V3NbTa2 in R-3m was studied in LDA (remark: doubtful: it includes the strain energy of another functional's geometry), where its formation energy equals 0.0 eV per atom. In the lab, CaCO3 (R-3c) at ambient pressure shows a volume of 12.24 Å³/atom (diffraction). Within MS0, calcite calcium carbonate in R-3c (pressurized to 16 GPa) is found to have a volume of 11 Å³ per atom. Within PET-OMAD-S+D3(BJ) (machine-learned potential), CdSiN2 in I-42d (pressurized to 4 GPa) (remark: without LO-TO splitting) is found to have a highest zone-center phonon frequency of 921 cm⁻¹. ordered La3N2Se0.5S0.5 in C2/m was studied in MACE-MPA-0 (machine-learned potential), where its volume equals 21 Å³ per atom. Within PBEsol+D3, Cd2Si3GeO10 in P-1 (remark: doubtful: it includes the strain energy of another functional's geometry) is found to have a formation energy of -2.2 eV per atom. Within r²SCAN, ordered AuGaSe0.5S1.5 in Cm is found to have a volume of 25 Å³ per atom. Within MACE-MPA-0 (machine-learned potential), CuNaAsO4 in I-4 is found to have a formation energy of -1.3 eV per atom. Experiment gives unstrained ZnTe (cubic, F-43m) a band gap of 2.2 eV (298 K). zinc telluride in P6422 ((11-20) biaxial strain, ε_∥ = +2.4%, ε_⊥ = 0) was studied in DD-r2SCANH, where its calculated smallest direct gap equals 1.217 eV.